Simulation summary

At the r²SCAN level, ordered In0.5Ga0.5As (P3m1) (-1.6% biaxial strain in the (0001) plane) shows a calculated smallest direct gap of 0.208 eV. When In0.5Ga0.5As (alloy, F-43m) is measured, the band gap is 0.72 eV (polycrystal, 300 K, direct, n = 5e16 to 2.5e18 cm-3, photoconductivity).
According to HSE06@PBE, a sheet of HfSn2SSe5 has a calculated energy gap of 1.00 eV.
According to GGA-PBEsol, AlCoPtNi (Pmmm) (+1% uniaxial strain along [001]) has a V/N of 12.3 Å3/atom.
According to PBE+D3(BJ), ordered SnS1.5Se0.5 (Pmc2_1) (+2% uniaxial strain along [010], other dimensions held) has an E(ε) − E(0) of 3.241 meV atom⁻¹ and a uniaxial normal stress (compression negative) of 2.233 GPa.
At the r²SCAN level, In2GeSiO7 (Cm) shows a unit-cell edge length a of 6.657 Å, a cell length b of 8.746 Å, a lattice parameter c of 4.838 Å, a density of 5.341 g cm⁻³, a mean nearest-neighbour distance of 1.757 Å and a β (conventional cell) of 102.4 deg.
According to HSE06+D3(BJ), Cu2O (Pn-3m) has a calculated smallest direct gap of 2.046 eV. In the lab, Cu2O (Pn-3m) shows a band gap of 2.02 eV.
According to PET-MAD-S 1.6+D3(BJ) (machine-learned potential), LiAsBr4 (R-3m) has a ΔH_f of -0.74 eV per atom.
At the SevenNet-0 (machine-learned potential) level, GeSi2 (P-3m1) shows a V/N of 21.3 Å3/atom.
At the RPBE level, ScBiFe2O6 (R3) (spins ferromagnetic) shows a magnetic moment per atom of 1.00 μ_B/atom.
At the LDA level, AgLaNb2O7 (I-4m2) (at 2.5 GPa) shows a calculated smallest direct gap of 0.387 eV.
According to r²SCAN, Cd3STe2 (Cm) (+1.2% biaxial strain in the (001) plane) has a unit-cell edge length a of 19.66 Å, a cell length b of 4.537 Å, a lattice parameter c of 8.897 Å, a density of 5.377 g cm⁻³, a mean nearest-neighbour distance of 2.678 Å and a shortest S–neighbor distance in the first coordination shell of 2.562 Å.
According to r²SCAN, ordered BaZr0.5Ti0.5O3 (P4/mmm) (-0.8% uniaxial strain along [110]) has a calculated energy gap of 2.23 eV. In experiments on unstrained BaZr0.5Ti0.5O3 (alloy, Pm-3m), the band gap is 3.3 eV (diffuse reflectance).